Calculated properties

- GaClBrI (P2_1/m): rVV10 calculated smallest direct gap 2.324 eV
- LN (P-1): PBEsol calculated smallest direct gap 3.699 eV; vs experiment: LiNbO3 (R3c): smallest direct gap 3.8 eV (single crystal, optical absorption)
- In2GaAlSe4 (C2): r²SCAN calculated smallest direct gap 1.983 eV
- CsRbK2Cd4As4 (C2/m), -1.2% uniaxial strain along [001]: HSE06 calculated smallest direct gap 0.474 eV
- Fr2BaSrF6 (Fm-3m), ε_biax = +2% in the (111) plane, all other strains zero: HSE06 calculated smallest direct gap 7.347 eV, energy relative to the unstrained cell 4.727 meV/atom, mean in-plane stress, positive in tension 1.502 GPa
- Mg2CdZnO4 (P-4m2): r²SCAN calculated smallest direct gap 1.821 eV
- monoclinic hafnium dioxide: LAK calculated smallest direct gap 4.864 eV; vs experiment: smallest direct gap 5.61 eV (monoclinic, powder, 300 K, diffuse reflectance)
- Zr3GeO8 (I-42m), under biaxial strain of -2% in the (110) plane: HSE12s calculated smallest direct gap 6.053 eV